compound  space group  system  method  result  expt.
WMo3S8  -  sheet, +1.5% uniaxial strain along a shortest lattice vector  GGA-PBEsol  ionization potential 5.94 eV  -
trigonal SrMn<sub>2</sub>As<sub>2</sub>  P-3m1  +1.6% (0001) biaxial strain  GGA-PBE  largest spin moment on one atom 3.656 μB; energy relative to the unstrained cell 3.037 meV/atom; mean in-plane stress, positive in tension 1.634 GPa  unstrained SrMn2As2 (trigonal CaAl2Si2-type, P-3m1): ordered moment = 3.6 μB (for Mn, neutron diffraction)
trigonal TlIn<sub>2</sub>P<sub>3</sub>  P3m1  +3% uniaxial strain parallel to [1-100]  PBE+D3(BJ)  energy relative to the unstrained cell 5.542 meV/atom; uniaxial stress, positive in tension 2.302 GPa  -
orthorhombic InBr  Cmcm  -  LDA (VWN)  calculated smallest direct gap 1.260 eV  smallest direct gap = 2.33 eV (2 K, polarised reflection)
perovskite BaZrS<sub>3</sub>  -  -  GLLB-SC  calculated band gap 1.98 eV  band gap = 1.81 eV (distorted perovskite, ceramic, 300 K, photoluminescence)
rhombohedral Zr<sub>2</sub>WSiO<sub>8</sub>  R3m  -  WC  calculated band gap 0.00 eV  -
tetragonal MnCoNi<sub>6</sub>  P4/mmm  +4.5% (001) biaxial strain  GGA-PBE  density of states within about 0.2 eV of the Fermi level 1.244 states/eV per atom; spin polarisation near the Fermi level -69.03 %; largest spin moment on one atom 3.378 μB; energy relative to the unstrained cell 29.66 meV/atom; mean in-plane stress, positive in tension 8.214 GPa  -
rhombohedral ScSbSe<sub>2</sub>Te  R3m  -  LDA  energy of formation -0.86 eV per atom  -
tetragonal EuNb<sub>2</sub>O<sub>6</sub>  P4/mmm  -1% uniaxial strain parallel to [001]  GGA-PBEsol  calculated band gap 0.00 eV  -
LiAlBr4  Cmmm  -  PBE0  calculated smallest direct gap 4.306 eV  -
hexagonal Co<sub>3</sub>Ag  P-6m2  -  vdW-DF2  density of states within about 0.2 eV of the Fermi level 0.943 states/eV per atom; mean Fermi velocity 2.931 10⁵ m/s; spin polarisation near the Fermi level -67.93 %; largest spin moment on one atom 1.619 μB  -
cubic Li<sub>3</sub>SbS<sub>4</sub>  P-43m  -  PBEsol+D3(BJ)  energy of formation -0.80 eV per atom  -